HfSiO4 in I41/amd was studied in PET-OMAD-S (machine-learned potential), where its K_0 equals 222 GPa.
Within DFT (PBEsol), rock-salt CsBr in Fm-3m is found to have a K_0 of 13 GPa. Experimentally, CsBr (Pm-3m) has a bulk modulus of 16.7 GPa.
Within DFT (PBEsol), rhombohedral ordered Mg0.5Hg0.5Se0.5Te0.5 in R3m, #160 is found to have a K_0 of 42 GPa.
MoAlB MAB phase was studied in PET-OMAD-S (machine-learned potential), where its K_0 equals 200 GPa. As measured, it has a bulk modulus of 232.9 GPa (layered orthorhombic MoAlB, ceramic, 300 K, resonant ultrasound spectroscopy).
trigonal HfMoSi in P3m1, #156 was studied in PET-OMAD-S (machine-learned potential), where its K_0 equals 147 GPa.
Within DFT (LDA), trigonal Hf2TaC3 in P-3m1, #164 is found to have a K_0 of 297 GPa.
NbAs in I41md (at 10 GPa) was studied in PET-OMAD-S (machine-learned potential), where its K_0 equals 202 GPa. Experiment gives NbAs (tetragonal, I41md) a bulk modulus of 179.6 GPa (powder, 300 K, high-pressure XRD).
Within DFT (PBEsol), tetragonal Co2ZrSi2 in I4/mmm, #139 (at 20 GPa) is found to have a K_0 of 284 GPa.